Calculated properties

Task: estimate the r²SCAN result for cubic O3SnSr (Pm-3m).
Answer: atomic volume 13 Å³/atom
Experiment gives O3SnSr (Pnma) a volume of 13.07 Å³/atom (diffraction).

Task: estimate the PBEsol result for W4Mo3N7 (tungsten molybdenum nitride) (P-6m2) (P-6m2 ordered phase, 14% dissimilar pairs).
Answer: atomic volume 10 Å³/atom

Task: estimate the optB88-vdW result for O6Si2Ti (C222).
Answer: atomic volume 16 Å³/atom

Q: What does PBE give for Zn2CdHgS4 (zinc cadmium mercury sulfide) (P-42m)?
A: The formation energy per atom is -0.6 eV/atom.

Task: estimate the PBEsol result for CaGeSb2Zn (P-6m2).
Answer: atomic volume 28 Å³/atom

Task: estimate the PBE result for Cd2S5SeTe2Zn6 (Cmm2) (+2% biaxial strain in (001), no Poisson relaxation).
Answer: E_strain 6.378 meV/atom and average in-plane normal stress (+ tensile, − compressive) 2.224 GPa

Q: What does PET-OMat-S (machine-learned potential) give for Ge3Ni3PtSi (Pm)?
A: The atomic volume is 14 Å³/atom.

Q: What does PBEsol give for AlTaO4 (aluminum tantalum oxide) (P-4m2)?
A: The formation energy per atom is -2.8 eV/atom.